Simulation summary

cubic SrTiO3, uniaxial strain ε = -0.5% along [001] by rigid-ion Morse (force field) => total energy per atom referenced to zero strain 0.165 meV atom⁻¹, applied uniaxial stress (σ > 0 for tension) -0.878 GPa
Ba3In2O3S3 (#44) by MACE-MPA-0 (machine-learned potential) => volume 24.2 Å^3/atom
AlGaSb2 (#115) by LDA => computed Eg (direct) 0.579 eV
MoCrSb4 (#10) by GGA-PBEsol => E_form 0.14 eV atom⁻¹
MgZn5O6 (#157), (10-10) plane strained biaxially by +2%, remaining dimensions unchanged by GGA-PBE => total energy per atom referenced to zero strain 8.054 meV atom⁻¹, average of the two in-plane principal stresses (tension taken as positive) 5.258 GPa
HfWO5 (Pmn21), +1% biaxial strain in the (010) plane, other dimensions held by PET-OMat-S (machine-learned potential) => total energy per atom referenced to zero strain 3.709 meV atom⁻¹, average of the two in-plane principal stresses (tension taken as positive) 3.931 GPa
Ti3Cu3Ga2B (#38) by PET-OMat-S (machine-learned potential) => arithmetic mean of the Voigt and Reuss shear moduli 29.46 GPa, VRH Young's modulus 81.66 GPa
SnReS4 (#156) by r²SCAN+rVV10 => net magnetization 0.15 μ_B/atom
B1 LaN by SCAN => volume 18.5 Å^3/atom; vs measured: volume = 18.50 Å³/atom (diffraction)
LiBiS2 (#123), biaxial ε∥ = +0.75%, (001) plane by r²SCAN => computed energy band gap 0.00 eV
CuPt-ordered In2PAs, (10-10) plane strained biaxially by +3%, remaining dimensions unchanged by GGA-PBEsol => total energy per atom referenced to zero strain 19.87 meV atom⁻¹, average of the two in-plane principal stresses (tension taken as positive) 3.742 GPa
BaPbHf2O6 (Cm) by r²SCAN => me* 0.91 mₑ